Q: What does PBE give for SiGe [R3̄m]?
A: The a is 3.960 angstrom, the lattice parameter c is 19.38 angstrom, the density is 3.813 g/cc and the ⟨dNN⟩ is 2.392 angstrom.

Q: What does PBE give for Cd4SSeTe2 [Pm] (at 1 GPa)?
A: The a is 6.256 angstrom, the lattice parameter b is 4.450 angstrom, the lattice parameter c is 8.928 angstrom, the density is 5.452 g/cc, the ⟨dNN⟩ is 2.654 angstrom and the shortest Cd–neighbor distance in the first coordination shell is 2.559 angstrom.

Q: What does PBEsol give for In3GaTe4 [I422]?
A: The a is 8.171 angstrom, the lattice parameter c is 7.045 angstrom, the density is 6.527 g/cc and the ⟨dNN⟩ is 2.987 angstrom.

Task: estimate the PBE result for TaNbV₂O₁₀ [Amm2] (+3% biaxial strain in the (001) plane).
Answer: a 7.173 angstrom, lattice parameter b 7.200 angstrom, lattice parameter c 8.993 angstrom, density 3.831 g/cc, ⟨dNN⟩ 1.780 angstrom and shortest O–neighbor distance in the first coordination shell 1.715 angstrom

Task: estimate the LDA result for ZrTiN₂ [R3̄m] (-1% biaxial strain in the (0001) plane).
Answer: a 3.057 angstrom, lattice parameter c 15.21 angstrom, density 6.763 g/cc, ⟨dNN⟩ 2.146 angstrom, shortest Ti–neighbor distance in the first coordination shell 2.118 angstrom and maximum first-shell bond length around titanium 2.118 angstrom

Q: What does r²SCAN give for M'-lutetium tantalate (+1.5% uniaxial strain along [010])?
A: The a is 5.054 angstrom, the lattice parameter b is 5.504 angstrom, the lattice parameter c is 5.235 angstrom, the density is 9.623 g/cc, the ⟨dNN⟩ is 1.971 angstrom and the shortest Ta–neighbor distance in the first coordination shell is 1.876 angstrom.
As measured, LuTaO4 (M'-type fergusonite, P2/a, P2/c) has a = 5.237, b = 5.424, c = 5.058 Å (ceramic, P2/a setting, powder XRD, on the paper's own axes). As measured, unstrained LuTaO4 (phase not stated) has a density of 9.75 g/cm³.

Q: What does PBEsol give for NiCoO₂ [R3̄m] (+2.25% biaxial strain in the (0001) plane)?
A: The a is 2.843 angstrom, the lattice parameter c is 16.48 angstrom, the density is 6.462 g/cc, the ⟨dNN⟩ is 1.820 angstrom, the shortest Co–neighbor distance in the first coordination shell is 1.897 angstrom and the maximum first-shell bond length around cobalt is 1.897 angstrom.

Task: estimate the PBE+D3(BJ) result for Bi₂TeSe [P3m1] (+1.5% biaxial strain in the (0001) plane).
Answer: a 4.383 angstrom, lattice parameter c 22.73 angstrom, density 8.225 g/cc, ⟨dNN⟩ 3.029 angstrom, shortest Bi–neighbor distance in the first coordination shell 2.920 angstrom and maximum first-shell bond length around bismuth 3.396 angstrom

Q: What does PBE give for Sr₂RuNbO₆ [P4/mmm] (+3% biaxial strain in the (001) plane)?
A: The a is 4.154 angstrom, the lattice parameter c is 7.875 angstrom, the density is 5.686 g/cc, the ⟨dNN⟩ is 2.160 angstrom, the shortest Ru–neighbor distance in the first coordination shell is 2.007 angstrom and the maximum first-shell bond length around ruthenium is 2.077 angstrom.

Q: What does PBE give for BaSrZr2O6 [P4/mmm] (+1.5% biaxial strain in the (001) plane)?
A: The a is 4.268 angstrom, the lattice parameter c is 8.349 angstrom, the density is 5.495 g/cc, the ⟨dNN⟩ is 2.280 angstrom, the shortest Sr–neighbor distance in the first coordination shell is 2.947 angstrom and the maximum first-shell bond length around strontium is 3.018 angstrom.

Task: estimate the LDA result for In4NP3 [Amm2].
Answer: a 3.954 angstrom, lattice parameter b 7.967 angstrom, lattice parameter c 11.23 angstrom, density 5.315 g/cc and ⟨dNN⟩ 2.341 angstrom

Q: What does r²SCAN+D3(BJ) give for Sb₄SeTe₅ [P1] (-0.5% biaxial strain in the (010) plane)?
A: The a is 4.216 angstrom, the lattice parameter b is 7.360 angstrom, the lattice parameter c is 10.46 angstrom, the density is 6.329 g/cc, the ⟨dNN⟩ is 2.954 angstrom and the shortest Se–neighbor distance in the first coordination shell is 2.769 angstrom.